First-principles data

We ran optB88-vdW on cubic Hf$_2$RuAu (Fm$\bar{3}$m) and found that its average volume per atom is 18.4 Å³/atom.

We ran BEEF-vdW on WMoS4 (P-6m2) (-3% uniaxial strain along [11-20], other dimensions held) and found that its frequency of the lowest Γ-point optical mode (negative values denote imaginary frequencies) is 14.99 cm^-1.

When cubic MgSnF$_6$ (Fm$\bar{3}$m) is calculated with LDA, the average volume per atom is 14.7 Å³/atom.

When trigonal HgZn$_3$Se$_3$Te (P3m1) is calculated with HSE06, the calculated minimum direct band gap is 0.287 eV.

We ran SevenNet-0 (machine-learned potential) on rhombohedral Na$_2$SiTeO$_6$ (R3) and found that its bulk modulus K is 87 GPa.

We ran HSE06 on tetragonal Li$_5$PS (P4/mmm) and found that its enthalpy of formation is -1.02 eV atom⁻¹.

When Hf2GaN (P63/mmc) is calculated with r2SCAN, the frequency of the lowest Γ-point optical mode (negative values denote imaginary frequencies) is 58.65 cm^-1.

We ran r2SCAN on alpha-SrSiO$_3$ ((100)-plane biaxial strain: +1.6%) and found that its average volume per atom is 15.2 Å³/atom. Measurements on unstrained SrSiO3 (C2/c) find a volume of 14.87 Å³/atom (293 K, diffraction).

We ran WC on monoclinic BaCu$_2$Sn$_2$ (C2/m) and found that its calculated E$_{gap}$ is 0.00 eV.

We ran OFR2 on Sc2Rh3Ge (R-3m) (remark: doubtful: it includes the strain energy of another functional's geometry) and found that its enthalpy of formation is -0.86 eV atom⁻¹.

When trigonal W$_3$Mo$_3$Al$_2$C$_4$ (P$\bar{3}$m1) is calculated with PET-OMat-S (machine-learned potential), the average volume per atom is 12.5 Å³/atom.

When monoclinic Mg$_2$SnPbS$_2$Se$_2$ (Cm) is calculated with r2SCAN, the shortest Pb nearest-neighbour distance is 2.932 Å and the first-shell Pb bond distance (max.) is 3.258 Å.

When cubic Rb$_2$SnBr$_6$ is calculated with r2SCAN, the enthalpy of formation is -1.52 eV atom⁻¹.

We ran HSE06 on hexagonal YZr$_3$ (P$\bar{6}$m2) and found that its second-order elastic constant C$_{13}$ is 43.74 GPa, its second-order elastic constant C$_{33}$ is 137.4 GPa, its second-order elastic constant C$_{44}$ is 43.45 GPa, its Voigt-Reuss-Hill Poisson ratio ν$_{VRH}$ is 0.247, its longitudinal sound velocity v$_l$ (polycrystalline) is 4.857 km/s and its transverse wave speed c$_T$ in a polycrystalline solid is 2.815 km/s.

When tetragonal Ag$_2$AlBSe$_4$ (I$\bar{4}$) is calculated with PBEsol, the electron band mass is 0.13 m0.

We ran PBEsol on orthorhombic K$_2$Li$_4$BiSb (Pmm2) (-0.75% uniaxial strain parallel to [001]) (remark: without LO-TO splitting) and found that its highest-frequency Γ mode without LO–TO splitting is 385 cm^-1.